Relaxed structures from a DFT study of interstitial H in CdTe (F-43m)

They can include metastable forms and reference structures, such as a clean host or a free molecule. Learned potentials proposed many of the starting structures, and made any amorphous part.

A periodic cell (Cd27HTe27, charge -1), relaxed in r2SCAN+rVV10:
55
Lattice="9.7754 0 -9.7754 0 9.7754 -9.7754 9.7754 9.7754 0" pbc="T T T"
Te 17.957 18.013 -18.032
Te 11.497 11.443 -17.936
Te 14.729 14.695 -17.933
Cd 13.133 16.363 -16.274
Cd 9.268 7.139 -15.698
Te 8.183 11.529 -14.753
Te 11.727 8.141 -14.734
Te 14.75 11.444 -14.669
Te 11.496 14.696 -14.671
Te 14.78 17.964 -14.669
Te 17.928 14.589 -14.588
H 8.362 8.277 -14.52
Cd 9.568 9.467 -13.382
Cd 3.349 9.809 -13.064
Cd 6.542 6.504 -12.971
Cd 13 12.955 -13.006
Cd 6.607 13.105 -13.048
Cd 9.844 16.324 -13.038
Te 11.257 11.255 -11.595
Te 11.489 4.93 -11.419
Te 14.751 8.178 -11.4
Te 4.979 11.435 -11.429
Te 17.995 11.427 -11.414
Te 14.612 14.632 -11.403
Te 8.253 14.661 -11.4
Te 11.511 17.929 -11.428
Te 8.163 8.105 -11.307
Cd 13.008 9.861 -9.899
Cd 6.538 3.281 -9.806
Cd 0.128 9.824 -9.823
Cd 6.598 9.833 -9.757
Cd 3.341 13.073 -9.805
Cd 10.027 13.064 -9.801
Cd 6.603 16.298 -9.803
Cd 9.863 6.543 -9.739
Cd 12.982 16.209 -9.692
Te 8.187 4.893 -8.181
Te 4.96 8.128 -8.226
Te 11.496 8.183 -8.152
Te 14.627 11.442 -8.212
Te 8.253 11.46 -8.187
Te 11.227 14.839 -8.014
Cd 12.991 13.166 -6.66
Cd 6.566 0.102 -6.594
Cd 9.869 3.346 -6.552
Cd 3.439 9.837 -6.599
Cd 6.595 13.057 -6.558
Cd 6.567 6.547 -6.539
Cd 9.84 9.826 -6.534
Te 4.954 4.855 -4.95
Te 8.216 8.153 -4.917
Te 11.503 11.435 -4.923
Cd 0.117 3.264 -3.253
Cd 3.428 6.507 -3.261
Cd 6.598 9.801 -3.278

A periodic cell (Cd27HTe27, atomic moments summing to 0.6 μB), relaxed in r2SCAN+rVV10 with forces of up to 0.13 eV/Å left:
55
Lattice="9.7754 0 -9.7754 0 9.7754 -9.7754 9.7754 9.7754 0" pbc="T T T"
Te 11.391 11.429 -17.904
Te 14.72 14.622 -17.948
Te 17.916 17.949 -17.918
Cd 9.771 6.543 -16.296
Cd 13.019 9.801 -16.279
Cd 13.23 16.14 -16.078
Te 11.387 8.152 -14.657
Te 14.647 11.414 -14.653
Te 17.906 14.645 -14.713
H 14.581 15.517 -14.738
Te 8.162 11.428 -14.616
Te 11.358 14.628 -14.589
Te 14.664 18.165 -14.639
Cd 16.113 16.202 -13.188
Cd 9.751 3.307 -13.027
Cd 13.022 6.546 -13.016
Cd 9.709 9.712 -12.991
Cd 16.283 9.811 -13.019
Cd 12.973 12.973 -12.983
Te 8.066 8.003 -11.461
Te 11.393 4.899 -11.393
Te 14.662 8.155 -11.391
Te 11.376 11.301 -11.36
Te 4.909 11.416 -11.353
Te 17.906 11.437 -11.395
Te 8.157 14.642 -11.364
Te 14.586 14.644 -11.396
Te 11.384 17.942 -11.385
Cd 9.765 0.047 -9.766
Cd 6.496 3.305 -9.776
Cd 13.019 3.284 -9.764
Cd 16.308 6.544 -9.779
Cd 6.538 9.7 -9.807
Cd 9.765 12.97 -9.753
Cd 3.223 6.532 -9.75
Cd 9.784 6.554 -9.74
Cd 13.006 9.701 -9.693
Te 14.624 11.436 -8.166
Te 8.125 4.903 -8.133
Te 4.862 8.146 -8.135
Te 8.167 11.293 -8.143
Te 11.365 14.65 -8.15
Te 11.512 7.984 -8.018
Cd 6.57 0.131 -6.569
Cd 3.241 3.292 -6.502
Cd 9.755 3.291 -6.505
Cd 6.5 6.542 -6.496
Cd 9.835 9.69 -6.515
Cd 6.544 12.97 -6.548
Te 4.871 4.897 -4.869
Te 8.133 8.148 -4.86
Te 11.356 11.432 -4.897
Cd 3.182 0.127 -3.18
Cd 6.503 3.292 -3.233
Cd 9.746 6.535 -3.215

A periodic cell (Cd64HTe64, atomic moments summing to 0.5 μB), relaxed in r2SCAN+rVV10:
129
Lattice="-13.0339 0 13.0339 0 13.0339 13.0339 -13.0339 13.0339 0" pbc="T T T"
Cd -0.001 0.004 0.002
Cd -6.529 6.539 0.013
Cd -9.778 9.785 0.013
Cd -6.512 3.256 3.257
Cd -3.269 6.539 3.275
Cd -13.032 9.779 3.264
Cd -6.564 9.814 3.309
Cd -9.795 13.054 3.271
Te -4.884 4.879 4.889
Te -8.149 8.128 4.894
Te -11.413 11.412 4.894
Te -14.666 14.663 4.881
Cd -9.768 3.255 6.511
Cd -3.257 3.259 6.517
Cd -13.023 6.511 6.511
Cd -6.508 6.514 6.517
Cd -0.002 6.523 6.524
Cd -9.745 9.796 6.487
Cd -3.266 9.787 6.525
Cd -13.043 13.048 6.519
Cd -6.526 13.052 6.537
Cd -9.778 16.301 6.522
Te -8.139 4.88 8.137
Te -11.344 8.132 8.086
Te -14.678 11.415 8.146
Te -17.92 14.658 8.138
Te -14.668 17.924 8.149
Te -4.891 8.147 8.15
Te -8.15 11.412 8.156
Te -11.408 14.668 8.15
Cd -12.922 9.848 9.664
Cd -6.512 3.26 9.765
Cd -9.771 6.512 9.766
Cd -3.263 6.521 9.779
Cd -19.555 9.784 9.793
Cd -6.52 9.781 9.776
Cd -9.776 13.049 9.783
Cd -3.257 13.038 9.779
Cd -16.299 13.052 9.791
Cd -13.033 16.307 9.776
Cd -9.778 19.555 9.78
Cd -13.034 22.812 9.781
Te -14.249 7.749 10.992
Te -11.33 4.811 11.386
Te -8.147 8.14 11.399
Te -11.404 11.416 11.419
Te -4.883 11.399 11.406
Te -17.966 11.453 11.404
Te -21.173 14.653 11.385
Te -14.664 14.676 11.407
Te -8.137 14.662 11.409
Te -17.926 17.918 11.404
Te -11.403 17.922 11.412
Te -14.661 21.174 11.407
H -15.448 8.757 12.177
Cd -16.285 3.26 13.028
Cd -6.52 6.517 13.032
Cd -9.772 9.77 13.027
Cd -6.511 13.031 13.037
Cd -13.049 13.052 13.04
Cd -16.3 16.3 13.041
Cd -9.773 16.291 13.034
Cd -13.033 19.554 13.04
Cd -16.29 22.807 13.035
Cd -12.917 6.404 13.075
Cd -19.575 13.062 13.053
Cd -22.767 16.252 13.055
Cd -16.465 9.906 13.202
Te -14.679 4.904 14.664
Te -18.003 8.143 14.749
Te -11.407 8.152 14.666
Te -21.198 11.423 14.677
Te -14.66 11.446 14.703
Te -8.144 11.396 14.66
Te -24.451 14.669 14.67
Te -17.928 14.674 14.675
Te -11.396 14.657 14.663
Te -4.879 14.661 14.66
Te -21.182 17.926 14.671
Te -14.661 17.919 14.668
Te -8.143 17.911 14.661
Te -17.92 21.172 14.662
Te -11.404 21.179 14.67
Te -14.66 24.432 14.663
Cd -13.047 3.276 16.293
Cd -9.781 6.524 16.298
Cd -13.049 9.782 16.297
Cd -6.514 9.773 16.29
Cd -9.771 13.029 16.291
Cd -3.259 13.029 16.289
Cd -16.305 13.057 16.315
Cd -19.557 16.305 16.302
Cd -13.023 16.294 16.287
Cd -9.771 19.546 16.285
Cd -16.29 19.551 16.295
Te -14.666 8.152 17.934
Te -17.93 11.422 17.944
Te -11.398 11.394 17.918
Te -21.184 14.67 17.93
Te -14.641 14.651 17.914
Te -8.139 14.654 17.916
Te -24.443 17.924 17.927
Te -17.926 17.928 17.926
Te -11.394 17.913 17.915
Te -21.176 21.176 17.923
Te -14.657 21.174 17.924
Te -17.918 24.429 17.92
Cd -16.311 16.25 19.508
Cd -16.287 22.803 19.547
Cd -19.549 26.063 19.547
Cd -13.026 13.023 19.551
Cd -19.553 19.559 19.561
Cd -22.808 22.807 19.55
Te -14.641 17.843 21.105
Te -14.661 11.404 21.187
Te -11.391 14.647 21.17
Te -17.925 14.668 21.194
Te -21.18 17.922 21.189
Te -24.438 21.181 21.186
Te -17.922 21.188 21.188
Te -21.175 24.427 21.176
Cd -16.329 19.436 22.69
Cd -19.547 16.308 22.824
Cd -13.02 16.284 22.797
Cd -22.808 26.056 22.803
Te -14.656 14.665 24.435
Te -21.189 21.185 24.445
Te -24.438 24.438 24.444
Te -17.919 17.937 24.455

A periodic cell (Cd64HTe64, charge +1), relaxed in r2SCAN+rVV10:
129
Lattice="-13.0339 0 13.0339 0 13.0339 13.0339 -13.0339 13.0339 0" pbc="T T T"
Cd -9.798 9.793 0.017
Cd -13.039 13.03 0.008
Cd -3.22 6.504 3.312
Cd -6.54 9.762 3.284
Cd -13.024 16.276 3.274
Te -4.89 4.883 4.889
Te -8.146 8.124 4.89
Te -11.404 11.404 4.879
Te -14.668 14.659 4.889
Cd -9.775 3.257 6.52
Cd -6.506 6.512 6.527
Cd -9.748 9.793 6.492
Cd -3.275 9.793 6.54
Cd -13.026 13.038 6.505
Cd -16.291 16.289 6.519
Cd -9.774 16.284 6.516
Cd -13.024 19.538 6.539
Te -8.139 4.88 8.144
Te -11.357 8.117 8.101
Te -14.671 11.409 8.131
Te -8.137 11.406 8.146
Te -17.922 14.656 8.142
Te -11.406 14.658 8.148
Te -4.889 8.147 8.155
Te -14.669 17.919 8.15
Cd -12.895 9.867 9.64
Cd -9.746 6.511 9.78
Cd -6.512 9.778 9.78
Cd -9.76 13.043 9.77
Cd -3.262 13.03 9.784
Cd -16.252 13.073 9.762
Cd -19.541 16.29 9.773
Cd -13.025 16.299 9.768
Cd -6.53 16.278 9.77
Cd -9.795 19.538 9.767
Cd -16.291 19.55 9.782
Cd -13.041 22.805 9.784
Te -14.419 7.929 11.169
Te -17.959 11.443 11.343
Te -11.387 4.877 11.394
Te -8.14 8.148 11.407
Te -11.387 11.412 11.413
Te -4.888 11.406 11.413
Te -21.193 14.674 11.389
Te -14.667 14.689 11.41
Te -8.146 14.663 11.416
Te -17.928 17.924 11.405
Te -11.408 17.92 11.411
Te -14.668 21.181 11.41
H -15.315 8.988 12.122
Cd -9.748 9.778 13.034
Cd -6.512 13.034 13.039
Cd -19.581 13.064 13.023
Cd -13.02 13.072 12.997
Cd -22.8 16.284 13.048
Cd -16.306 16.309 13.048
Cd -9.778 16.291 13.037
Cd -3.258 16.277 13.038
Cd -19.549 19.548 13.04
Cd -6.573 19.541 13.002
Cd -13.04 19.55 13.033
Cd -16.295 22.805 13.038
Cd -12.92 6.423 13.159
Cd -16.719 10.195 13.46
Te -14.674 4.874 14.681
Te -17.957 8.077 14.7
Te -11.383 8.174 14.69
Te -21.166 11.401 14.66
Te -14.605 11.445 14.703
Te -8.142 11.41 14.67
Te -24.438 14.66 14.663
Te -17.918 14.651 14.659
Te -11.401 14.657 14.667
Te -4.889 14.667 14.669
Te -21.18 17.923 14.669
Te -14.663 17.924 14.67
Te -8.15 17.918 14.67
Te -17.923 21.178 14.667
Te -11.413 21.18 14.666
Te -14.669 24.437 14.666
Cd -22.803 13.03 16.288
Cd -9.77 13.032 16.298
Cd -3.26 13.031 16.291
Cd -16.282 13.069 16.328
Cd -19.549 16.284 16.293
Cd -13.032 16.291 16.286
Cd -6.52 16.287 16.297
Cd -22.796 19.543 16.312
Cd -16.298 19.546 16.293
Cd -9.787 19.547 16.288
Cd -19.549 22.805 16.291
Cd -13.038 22.81 16.29
Cd -13.028 9.746 16.351
Te -17.918 11.403 17.908
Te -11.406 11.415 17.928
Te -21.178 14.658 17.92
Te -14.652 14.68 17.94
Te -8.148 14.665 17.927
Te -24.44 17.923 17.927
Te -17.927 17.922 17.925
Te -11.403 17.913 17.919
Te -21.184 21.194 17.927
Te -14.667 21.181 17.917
Te -17.927 24.442 17.919
Te -14.667 8.15 17.963
Cd -19.544 13.033 19.547
Cd -6.52 13.031 19.548
Cd -19.57 19.542 19.54
Cd -13.038 19.546 19.525
Cd -16.293 22.81 19.527
Cd -9.781 9.78 19.556
Cd -13.036 13.034 19.566
Cd -16.303 16.293 19.555
Te -14.663 11.41 21.191
Te -17.919 14.661 21.184
Te -11.409 14.673 21.183
Te -21.184 17.921 21.183
Te -14.652 17.92 21.175
Te -24.441 21.188 21.184
Te -17.95 21.207 21.161
Te -21.189 24.45 21.181
Cd -16.423 19.465 22.711
Cd -9.792 13.034 22.811
Cd -13.041 16.279 22.819
Cd -19.612 22.78 22.803
Te -14.667 14.662 24.446
Te -21.221 21.184 24.444
Te -24.449 24.444 24.44
Te -17.942 17.909 24.458

A periodic cell (Cd64HTe64, charge -1), relaxed in r2SCAN+rVV10:
129
Lattice="-13.0339 0 13.0339 0 13.0339 13.0339 -13.0339 13.0339 0" pbc="T T T"
Cd -0.002 0.005 0.003
Cd -9.803 9.805 0.041
Cd -3.256 0.004 3.256
Cd -6.522 9.775 3.253
Cd -9.776 13.039 3.261
Te -4.88 4.889 4.879
Te -8.146 8.136 4.885
Te -11.411 11.395 4.879
Te -14.657 14.671 4.88
Cd -6.478 0.116 6.476
Cd -3.244 3.271 6.517
Cd -6.515 6.506 6.515
Cd -16.253 9.806 6.488
Cd -9.778 9.769 6.513
Cd -3.251 9.774 6.524
Cd -13.03 13.039 6.513
Te -8.146 4.877 8.146
Te -11.406 8.136 8.145
Te -4.885 8.137 8.146
Te -14.659 11.424 8.149
Te -8.145 11.398 8.145
Te -11.396 14.668 8.134
Te -14.658 17.923 8.147
Te -17.871 14.684 8.165
Cd -9.816 0.111 9.814
Cd -16.258 6.525 9.801
Cd -9.777 6.506 9.777
Cd -13.039 9.775 9.769
Cd -6.513 9.77 9.779
Cd -0.04 9.806 9.803
Cd -16.41 12.906 9.841
Cd -9.775 13.037 9.776
Cd -3.261 13.04 9.777
Cd -13.075 16.244 9.773
Cd -19.55 16.278 9.775
Cd -16.288 19.546 9.78
Cd -9.82 19.542 9.818
Te -18.108 11.162 11.212
Te -11.412 4.888 11.413
Te -8.144 8.136 11.406
Te -14.663 8.173 11.428
Te -11.401 11.404 11.403
Te -4.879 11.395 11.411
Te -14.713 14.595 11.379
Te -8.133 14.668 11.396
Te -11.425 17.833 11.423
Te -17.919 17.917 11.406
Te -14.66 21.162 11.425
Te -21.158 14.68 11.453
Cd -19.483 12.901 12.911
Cd -16.294 3.277 13.031
Cd -13.035 6.539 13.036
Cd -9.767 9.774 13.041
Cd -16.353 9.877 12.971
Cd -13.038 13.044 13.036
Cd -6.513 13.039 13.03
Cd -22.807 16.301 13.045
Cd -16.297 16.255 13.023
Cd -19.545 19.546 13.038
Cd -13.028 19.5 13.025
Cd -16.284 22.794 13.041
Cd -19.522 6.529 13.065
Cd -9.773 16.245 13.073
Te -17.939 14.59 14.604
Te -14.663 4.899 14.664
Te -17.897 8.175 14.661
Te -11.427 8.173 14.664
Te -21.174 11.425 14.665
Te -14.658 11.395 14.66
Te -8.148 11.426 14.66
Te -11.38 14.598 14.71
Te -24.444 14.671 14.669
Te -4.88 14.67 14.658
Te -21.175 17.917 14.666
Te -14.662 17.876 14.659
Te -8.147 17.922 14.657
Te -17.9 21.162 14.664
Te -11.427 21.16 14.66
Te -14.662 24.438 14.664
Cd -19.546 16.236 16.242
Cd -13.03 3.277 16.295
Cd -16.29 6.539 16.29
Cd -9.801 6.524 16.259
Cd -6.487 9.807 16.252
Cd -16.284 13.042 16.284
Cd -13.024 16.256 16.295
Cd -6.518 16.304 16.278
Cd -16.295 19.501 16.293
Cd -9.781 19.546 16.287
Cd -13.041 22.791 16.285
Cd -12.97 9.876 16.354
Cd -9.845 12.908 16.406
Te -21.099 21.121 17.806
Te -14.662 8.175 17.897
Te -17.918 11.405 17.921
Te -14.603 14.591 17.938
Te -21.187 14.668 17.928
Te -8.168 14.683 17.87
Te -17.892 17.823 17.891
Te -24.436 17.934 17.924
Te -11.408 17.917 17.918
Te -14.667 21.16 17.9
Te -17.922 24.461 17.922
Te -11.211 11.164 18.108
Cd -13.064 6.529 19.524
Cd -12.912 12.901 19.482
Cd -19.547 13.036 19.549
Cd -16.242 16.236 19.545
Cd -9.776 16.279 19.55
Cd -19.495 19.529 19.495
Cd -13.039 19.545 19.544
Cd -22.789 16.324 19.568
Cd -22.345 22.379 20.004
Te -17.808 21.122 21.102
Te -14.665 11.426 21.176
Te -17.927 14.669 21.189
Te -11.454 14.681 21.157
Te -14.666 17.918 21.175
Te -21.177 17.967 21.177
H -21.175 21.353 21.186
Te -21.178 24.699 21.178
Te -24.55 21.13 21.252
Cd -20.007 22.381 22.347
Cd -19.567 16.325 22.79
Cd -13.046 16.302 22.807
Te -14.669 14.67 24.446
Te -17.922 17.935 24.437
Te -24.439 24.459 24.439
Te -21.253 21.128 24.549

A periodic cell (Cd64HTe64, atomic moments summing to 0.6 μB), relaxed in r2SCAN+rVV10 with forces of up to 0.18 eV/Å left:
129
Lattice="-13.0339 0 13.0339 0 13.0339 13.0339 -13.0339 13.0339 0" pbc="T T T"
Cd 0 0.003 0.003
Cd -6.531 6.537 0.013
Cd -9.777 9.784 0.013
Cd -6.512 3.255 3.257
Cd -3.27 6.538 3.276
Cd -13.031 9.778 3.264
Cd -6.564 9.812 3.309
Cd -9.794 13.053 3.272
Te -4.883 4.879 4.889
Te -8.148 8.127 4.892
Te -11.412 11.414 4.895
Te -14.665 14.666 4.88
Cd -13.024 6.51 6.512
Cd -6.506 6.513 6.517
Cd -0.002 6.522 6.525
Cd -9.739 9.797 6.483
Cd -3.266 9.785 6.524
Cd -13.042 13.048 6.519
Cd -6.527 13.051 6.537
Cd -16.289 16.29 6.517
Cd -9.777 16.299 6.522
Te -8.137 4.882 8.137
Te -11.336 8.139 8.078
Te -14.678 11.421 8.147
Te -17.919 14.66 8.139
Te -14.669 17.925 8.148
Te -4.89 8.149 8.15
Te -8.151 11.413 8.156
Te -11.409 14.67 8.151
Cd -12.924 9.846 9.665
Cd -6.511 3.257 9.766
Cd -9.771 6.51 9.766
Cd -3.263 6.519 9.78
Cd -19.557 9.783 9.795
Cd -6.52 9.78 9.776
Cd -9.776 13.048 9.783
Cd -3.258 13.037 9.778
Cd -16.3 13.05 9.794
Cd -13.033 16.305 9.777
Cd -6.514 16.306 9.79
Cd -9.778 19.552 9.781
Cd -13.034 22.811 9.782
Te -14.245 7.737 10.988
Te -11.324 4.806 11.391
Te -8.147 8.141 11.399
Te -11.404 11.421 11.418
Te -4.883 11.401 11.406
Te -17.968 11.455 11.406
Te -21.173 14.655 11.385
Te -14.664 14.678 11.407
Te -8.137 14.664 11.409
Te -17.926 17.919 11.404
Te -11.403 17.923 11.413
Te -14.661 21.175 11.407
H -15.453 8.792 12.182
Cd -16.284 3.258 13.028
Cd -6.52 6.514 13.033
Cd -9.771 9.769 13.027
Cd -13.051 13.05 13.041
Cd -6.511 13.03 13.037
Cd -16.299 16.297 13.041
Cd -9.773 16.288 13.033
Cd -13.033 19.552 13.041
Cd -16.29 22.804 13.035
Cd -12.915 6.401 13.079
Cd -19.576 13.062 13.052
Cd -22.763 16.248 13.055
Cd -16.455 9.898 13.194
Te -14.679 4.904 14.669
Te -18.006 8.142 14.749
Te -11.408 8.157 14.669
Te -21.197 11.425 14.677
Te -8.144 11.398 14.66
Te -14.662 11.451 14.707
Te -24.45 14.672 14.669
Te -17.929 14.674 14.674
Te -11.396 14.659 14.661
Te -4.88 14.663 14.66
Te -21.183 17.928 14.671
Te -14.661 17.919 14.668
Te -8.144 17.911 14.66
Te -17.92 21.173 14.662
Te -11.404 21.18 14.67
Te -14.66 24.434 14.663
Cd -13.045 3.275 16.294
Cd -9.781 6.523 16.299
Cd -13.05 9.782 16.299
Cd -9.771 13.028 16.292
Cd -16.305 13.058 16.316
Cd -19.556 16.305 16.302
Cd -13.024 16.291 16.287
Cd -16.291 19.548 16.295
Cd -9.771 19.544 16.285
Cd -19.548 22.804 16.289
Cd -16.292 26.063 16.29
Te -14.666 8.153 17.934
Te -17.931 11.424 17.942
Te -11.398 11.396 17.919
Te -21.183 14.671 17.928
Te -14.641 14.653 17.914
Te -8.14 14.656 17.917
Te -24.444 17.927 17.927
Te -17.926 17.929 17.927
Te -11.395 17.914 17.914
Te -21.176 21.177 17.922
Te -14.657 21.175 17.923
Te -17.919 24.431 17.92
Cd -13.027 13.022 19.55
Cd -16.312 16.246 19.504
Cd -9.768 16.287 19.545
Cd -22.807 22.803 19.55
Cd -16.286 22.802 19.547
Cd -19.549 26.062 19.549
Cd -19.553 19.557 19.56
Te -14.647 17.838 21.099
Te -14.661 11.406 21.186
Te -11.391 14.647 21.17
Te -17.925 14.671 21.193
Te -21.18 17.925 21.188
Te -24.438 21.182 21.186
Te -17.926 21.19 21.188
Te -21.177 24.429 21.175
Cd -16.334 19.433 22.691
Cd -13.02 16.282 22.797
Cd -22.806 26.055 22.805
Te -14.656 14.666 24.434
Te -21.189 21.186 24.445
Te -24.438 24.44 24.445
Te -17.925 17.937 24.456

A periodic cell (Cd64HTe64, charge +1), relaxed in r2SCAN+rVV10:
129
Lattice="-13.0339 0 13.0339 0 13.0339 13.0339 -13.0339 13.0339 0" pbc="T T T"
Cd -3.268 3.27 0.018
Cd -9.753 9.759 0.019
Cd -13.037 13.04 0.037
Cd -6.531 9.76 3.241
Cd -6.522 3.258 3.262
Cd -3.267 6.504 3.25
Cd -13.024 9.771 3.262
Cd -16.292 13.036 3.264
Cd -9.777 13.03 3.261
Cd -13.035 16.292 3.265
Te -4.887 4.88 4.888
Te -8.144 8.136 4.885
Te -11.4 11.398 4.888
Te -14.659 14.657 4.888
Cd -3.352 9.714 6.379
Cd -6.493 0.014 6.5
Cd -9.741 3.285 6.519
Cd -3.254 3.256 6.51
Cd -13.013 6.533 6.499
Cd -6.513 6.517 6.506
Cd -16.285 9.773 6.516
Cd -9.774 9.77 6.509
Cd -13.031 13.031 6.515
Cd -6.547 13.042 6.523
Cd -9.778 16.289 6.52
Cd -13.03 19.532 6.522
Te -8.129 4.897 8.15
Te -11.396 8.143 8.145
Te -4.881 8.147 8.145
Te -14.657 11.397 8.142
Te -8.151 11.396 8.144
Te -17.912 14.662 8.144
Te -11.402 14.656 8.144
Te -14.659 17.914 8.145
Cd -16.298 6.518 9.779
Cd -9.784 6.509 9.77
Cd -19.529 9.756 9.787
Cd -13.033 9.772 9.769
Cd -6.543 9.761 9.766
Cd -22.743 13.005 9.785
Cd -16.284 13.031 9.766
Cd -9.778 13.034 9.774
Cd -19.533 16.298 9.767
Cd -13.026 16.289 9.771
Cd -6.532 16.303 9.785
Cd -16.282 19.545 9.766
Cd -9.765 19.538 9.786
Cd -12.901 22.738 9.889
Cd -3.43 13.123 9.953
Te -11.404 4.868 11.398
Te -14.657 8.135 11.398
Te -8.15 8.125 11.4
Te -17.915 11.405 11.399
Te -11.401 11.396 11.398
Te -21.164 14.673 11.403
Te -14.66 14.662 11.395
Te -8.153 14.66 11.406
Te -17.915 17.93 11.397
Te -11.403 17.913 11.405
Te -14.663 21.17 11.416
Te -4.956 11.358 11.478
Cd -13.038 6.502 13.021
Cd -16.305 9.754 13.01
Cd -9.777 9.767 13.018
Cd -19.544 13.032 13.026
Cd -13.015 13.049 13.008
Cd -22.807 16.29 13.035
Cd -16.285 16.298 13.014
Cd -9.777 16.292 13.038
Cd -19.549 19.547 13.032
Cd -13.017 19.545 13.038
Cd -6.517 19.541 13.036
Cd -6.554 13.056 13.073
Cd -16.282 22.796 13.066
Te -11.395 8.121 14.645
Te -14.656 11.397 14.617
Te -17.919 14.674 14.646
Te -14.668 17.928 14.649
Te -14.658 4.883 14.667
Te -17.92 8.136 14.661
Te -21.174 11.41 14.662
Te -8.146 11.374 14.665
Te -24.432 14.667 14.671
Te -11.402 14.653 14.673
Te -4.888 14.661 14.673
Te -21.175 17.914 14.66
Te -8.145 17.913 14.664
Te -17.918 21.16 14.67
Te -11.398 21.172 14.667
Te -14.659 24.432 14.675
Cd -13.067 9.743 16.22
Cd -16.298 13.006 16.22
Cd -9.752 13.018 16.269
Cd -19.55 16.291 16.289
Cd -13.035 16.318 16.26
Cd -22.807 19.542 16.291
Cd -16.287 19.545 16.302
Cd -9.772 19.542 16.291
Cd -19.537 22.801 16.297
Te -14.646 8.129 17.908
Te -11.36 11.305 17.876
Te -17.949 11.437 17.887
Te -21.184 14.667 17.916
Te -14.712 14.682 17.88
Te -8.155 14.652 17.921
Te -24.434 17.918 17.923
Te -17.915 17.904 17.923
Te -11.403 17.905 17.922
Te -21.165 21.159 17.917
Te -14.658 21.175 17.918
Te -17.914 24.43 17.92
Cd -12.601 13.414 19.116
Cd -16.295 16.32 19.587
Cd -19.54 19.538 19.555
Cd -22.742 22.781 19.586
H -14.027 12.385 20.615
Te -17.935 14.667 21.179
Te -11.363 14.682 21.229
Te -21.181 17.916 21.178
Te -14.652 17.941 21.171
Te -24.422 21.167 21.174
Te -17.916 21.172 21.175
Te -21.136 24.433 21.176
Te -14.902 11.209 21.435
Cd -13.071 16.317 22.813
Te -17.92 17.914 24.439
Te -21.174 21.171 24.441
Te -14.657 14.666 24.461
Te -24.401 24.468 24.475

A periodic cell (Cd27HTe27, charge +1), relaxed in r2SCAN+rVV10 with forces of up to 0.20 eV/Å left:
55
Lattice="9.7754 0 -9.7754 0 9.7754 -9.7754 9.7754 9.7754 0" pbc="T T T"
Cd 16.304 16.309 -19.536
Te 11.513 11.31 -17.995
Te 14.693 14.653 -17.918
Te 17.942 17.912 -17.919
Cd 9.789 6.542 -16.269
Cd 6.546 9.753 -16.285
Cd 9.987 12.847 -16.251
Cd 16.304 13.053 -16.267
Cd 13.082 16.284 -16.288
Te 11.461 8.129 -14.669
Te 8.186 11.372 -14.678
Te 14.699 11.38 -14.656
Te 11.441 14.638 -14.674
Te 17.935 14.668 -14.657
Te 14.684 17.908 -14.658
Cd 9.827 9.768 -13.052
Cd 9.769 3.294 -13.017
Cd 6.539 6.521 -13.035
Cd 3.284 9.783 -13.046
Cd 16.33 9.851 -12.95
Cd 6.597 13.03 -13.026
Cd 13.043 12.999 -13.047
Cd 9.803 16.24 -13.018
Te 11.46 4.863 -11.416
Te 8.176 8.141 -11.428
Te 14.694 8.152 -11.401
Te 4.927 11.395 -11.442
Te 11.423 11.383 -11.404
Te 8.159 14.658 -11.379
Te 14.633 14.676 -11.438
Te 11.398 17.927 -11.442
Te 17.937 11.473 -11.324
Cd 9.921 6.62 -9.871
Cd 6.588 9.826 -9.811
Cd 13.043 9.765 -9.782
Cd 3.337 13.038 -9.793
Cd 9.795 13.021 -9.784
Cd 16.096 12.987 -9.796
Cd 12.966 16.273 -9.806
Cd 9.772 19.53 -9.789
Te 8.428 4.644 -8.32
Te 4.889 8.147 -8.257
Te 11.439 8.152 -8.108
Te 8.151 11.421 -8.135
Te 14.624 11.362 -8.088
Te 11.38 14.662 -8.144
H 7.815 5.665 -7.121
Cd 3.326 9.755 -6.516
Cd 9.796 9.829 -6.53
Cd 12.967 13.037 -6.515
Cd 6.122 6.948 -6.118
Te 4.875 4.824 -4.863
Te 8.207 8.204 -4.813
Te 11.387 11.407 -4.845
Cd 3.292 6.526 -3.235
